With r2SCAN, we obtain for Cu₄CoSn₂S₇ (space group #5) (remark: not the ground state) a volume of 19.6 Å³/atom.
With PET-MAD-S 1.6 (machine-learned potential), we obtain for SnGeSiC₇ (space group #8) a volume of 9.6 Å³/atom.
Calculations on Sc2PdCu2 (space group P4/mbm) with PET-OMat-S (machine-learned potential) yield a volume of 16.8 Å³/atom.
Calculations on BaHfAu₂Ga₂ (space group #187) with r2SCAN yield a volume of 22.8 Å³/atom.
Calculations on Hf₂BC₃ (space group #44) with r2SCAN yield a volume of 9.5 Å³/atom.
With r2SCAN, we obtain for DyRuAsO (space group #129) a volume of 16.5 Å³/atom. When it is measured, the volume is 16.20 Å³/atom (295 K, diffraction).
With HSE06, we obtain for Ag₂GaBS₄ (space group #82) a volume of 18.9 Å³/atom.
Calculations on Sn₃S₄Te₂ (space group #12) with r2SCAN+D3(BJ) yield a volume of 27.3 Å³/atom.